Within PET-OMat-S (machine-learned potential), SnBa2S4 in P21/m is found to have a volume of 30.9 Å^3/atom. Measurements on SnBa2S4 (Pna21) find a volume of 29.54 Å³/atom (diffraction).
Within DFT-LDA, VZrTi2Ge2 in P-4m2 ((001) in-plane biaxial strain of -0.5%) is found to have a volume of 15.7 Å^3/atom.
inverse perovskite InTi3N was studied in r2SCAN meta-GGA, where its volume equals 14.7 Å^3/atom.
ScKO2 in P63/mmc was studied in r2SCAN meta-GGA, where its volume equals 13.7 Å^3/atom.
PtW in Pmma was studied in HSEsol+SOC, where its volume equals 14.8 Å^3/atom.
Pb3Sn3S4Se2 in P3m1 was studied in DFT-LDA, where its volume equals 24.6 Å^3/atom.
Within optB88-vdW, NbSn2S3Se3 in P3m1 (at 2 GPa) is found to have a volume of 22.9 Å^3/atom.
AlTi2C MAX phase was studied in DFT (PBEsol), where its volume equals 13.6 Å^3/atom.